Volume: theory against experiment

Rb2AgSbS4 (P21/c)
- calculated, r2SCAN+rVV10: 28.37 Å³/atom
- experiment: 28.87 Å³/atom (diffraction)

Ba3Al2F12 (Pnnm)
- calculated, r2SCAN: 14.03 Å³/atom
- experiment: 14.05 Å³/atom (diffraction)
- experiment: 14.12 Å³/atom (diffraction)

C5H9GdN2O8 (C2221)
- calculated, r2SCAN+rVV10: 10.47 Å³/atom
- experiment: 10.56 Å³/atom (296 K, diffraction)

C4H6Cl2CuN2O2 (Pc)
- calculated, r2SCAN+rVV10: 10.55 Å³/atom
- experiment: 10.95 Å³/atom (100 K, diffraction)

Cs3Ti2Cl9 (P63/mmc)
- calculated, r2SCAN+U+rVV10: 28.82 Å³/atom
- calculated, r2SCAN+rVV10: 28.55 Å³/atom
- experiment: 29.85 Å³/atom (diffraction)

K3TcO2(CN)4 (P-1)
- calculated, r2SCAN: 19.14 Å³/atom
- calculated, r2SCAN+rVV10: 18.5 Å³/atom
- experiment: 18.93 Å³/atom (90 K, diffraction)

La3Co4Sn13 (Pm-3n)
- calculated, r2SCAN: 22.4 Å³/atom
- experiment: 22.42 Å³/atom (diffraction)

Pr5B2C5 (P4/ncc)
- calculated, r2SCAN: 17.43 Å³/atom
- experiment: 16.31 Å³/atom (293 K, diffraction)

Sr3Au8Sn3 (Pnnm)
- calculated, r2SCAN: 23.32 Å³/atom
- experiment: 22.72 Å³/atom (273 K, diffraction)

beta-PdBi2
- calculated, r2SCAN: 25.24 Å³/atom
- calculated, LDA: 23.48 Å³/atom
- calculated, HSE06: 24.68 Å³/atom
- experiment: 24.46 Å³/atom (diffraction)

LiCa4B3N6 (Im-3m)
- calculated, PBE: 12.92 Å³/atom
- calculated, r2SCAN: 12.7 Å³/atom
- calculated, PBEsol: 12.45 Å³/atom
- experiment: 12.86 Å³/atom (diffraction)

Rb2Mo2O7 (Ama2)
- calculated, r2SCAN: 17.91 Å³/atom
- calculated, r2SCAN+rVV10: 17.32 Å³/atom
- experiment: 17.76 Å³/atom (293 K, diffraction)

Fe2WO6 (Pbcn)
- calculated, r2SCAN+U: 10.59 Å³/atom
- calculated, HSE06: 10.5 Å³/atom
- calculated, r2SCAN: 10.49 Å³/atom
- experiment: 10.59 Å³/atom (diffraction)

CO2-I
- calculated, r2SCAN: 14.46 Å³/atom
- calculated, BEEF-vdW: 16.09 Å³/atom
- calculated, LDA: 12.23 Å³/atom
- experiment: 14.82 Å³/atom (150 K, diffraction)

C7H8ClCuN3O2 (P-1)
- calculated, r2SCAN+rVV10: 9.56 Å³/atom
- experiment: 10.04 Å³/atom (193 K, diffraction)

C2H2BrN3 (Pbca)
- calculated, r2SCAN+rVV10: 12.68 Å³/atom
- experiment: 13.56 Å³/atom (296 K, diffraction)